DFT results

With DFT (PBE), we obtain for PtNa2AsP [#63] a formation enthalpy of -0.40 eV atom⁻¹.
With DFT (PBEsol), we obtain for Hf2TaSi2 [P4/mbm] a formation enthalpy of -0.85 eV atom⁻¹.
With r²SCAN+rVV10, we obtain for LaCl (lanthanum chloride) [#166] a formation enthalpy of -1.82 eV atom⁻¹.
Calculations on Na4Mg5Se5Cl4 [Pmmn] with r2SCAN meta-GGA yield a formation enthalpy of -1.73 eV atom⁻¹.
Calculations on MoTc3Al2B4 (molybdenum technetium aluminum boride) [#38] with r2SCAN meta-GGA yield a formation enthalpy of -0.53 eV atom⁻¹.
With r2SCAN meta-GGA, we obtain for SrGa4O7 [C2/c] a formation enthalpy of -2.30 eV atom⁻¹.
With r²SCAN+rVV10, we obtain for NaBeP (sodium beryllium phosphide) [#129] a formation enthalpy of -0.57 eV atom⁻¹.
Calculations on LiAgNb2O6 (lithium silver niobium oxide) [#146] with r2SCAN meta-GGA yield a formation enthalpy of -2.42 eV atom⁻¹.
With r²SCAN+rVV10, we obtain for Ba2ZnSe3 (barium zinc selenide) [#62] a formation enthalpy of -1.89 eV atom⁻¹.
With r²SCAN+rVV10, we obtain for LiSn2P2 (lithium tin phosphide) [#166] a formation enthalpy of -0.28 eV atom⁻¹.
Calculations on TlCu3Se2 [C2/m] with r²SCAN+rVV10 yield a formation enthalpy of -0.24 eV atom⁻¹.
With r2SCAN meta-GGA, we obtain for Co4BeGaSi2 (cobalt beryllium gallium silicide) [#166] a formation enthalpy of -0.36 eV atom⁻¹.
With r²SCAN+rVV10, we obtain for LiAgCeCl6 (lithium silver cerium chloride) [#149] a formation enthalpy of -1.88 eV atom⁻¹.
With r2SCAN meta-GGA, we obtain for Ca3H(BH4)2As [C2] (no spin) a formation enthalpy of -0.58 eV atom⁻¹.
Calculations on Sc2AlO6B [#12] with r2SCAN meta-GGA yield a formation enthalpy of -3.40 eV atom⁻¹.
With r2SCAN meta-GGA, we obtain for KHCO2 [#63] a formation enthalpy of -1.38 eV atom⁻¹. When KHCO2 (Cmcm) is measured, the formation enthalpy is -679.7 kJ/mol (298.15 K, critically evaluated thermochemical data).